First-principles data

orthorhombic InPt2Mg (Pmm2) by HISS => near-Fermi-level density of states (DOS, window half-width ≈ 0.2 eV) 0.210 states/eV per atom, ⟨vF⟩ 13.29 10⁵ m/s
HfCo2Ga (Fm-3m) by PET-OMat-S (machine-learned potential) => lowest optical phonon frequency at Γ (imaginary shown as negative) 181.8 cm-1
gamma-AlTi by r2SCAN meta-GGA => product of resistivity and electron mean free path in the ab plane 8.536 10⁻¹⁶ Ω m², product of resistivity and electron mean free path along the c direction 10.80 10⁻¹⁶ Ω m²
rhombohedral Sn3S2SeTe3 (R3) by optB86b-vdW => near-Fermi-level density of states (DOS, window half-width ≈ 0.2 eV) 0.445 states/eV per atom
tetragonal AlBaGeF (P4/nmm) by SG4 (remark: without LO-TO splitting) => ω_max(Γ) 319 cm-1
monoclinic ZrTe2S6 (C2/m), under biaxial strain of -3% in the (001) plane by rVV10 => calculated electronic band gap 0.80 eV
rhombohedral MgSiO3 (R32) by DFT (PBEsol) => lowest optical phonon frequency at Γ (imaginary shown as negative) 220.6 cm-1, average high-frequency dielectric constant 3.263, average lattice thermal conductivity at room temperature 17.14 W/(m K), in-plane (⊥ c) lattice thermal conductivity at room temperature 15.35 W/(m K), c-axis κ_lat at room temperature 20.73 W/(m K), lattice thermal conductivity (κxx + κyy + κzz)/3 at room temperature with one isotope per element 17.34 W/(m K) [observed: MgSiO3 (Pbca): electronic permittivity = 2.76 (along a, 60 K, polarised infrared reflectance); MgSiO3 (enstatite, Pbca): thermal conductivity = 4.34 W/(m K) (293 K), thermal conductivity = 4.5 W/(m K) (298 K, average of literature measurements, mostly 20-35 C)]
monoclinic SnHgAg2S3Se (Cm), under uniaxial strain of -2% in the [010] direction by r2SCAN meta-GGA => E_strain 1.351 meV/atom, tension-positive uniaxial stress -0.847 GPa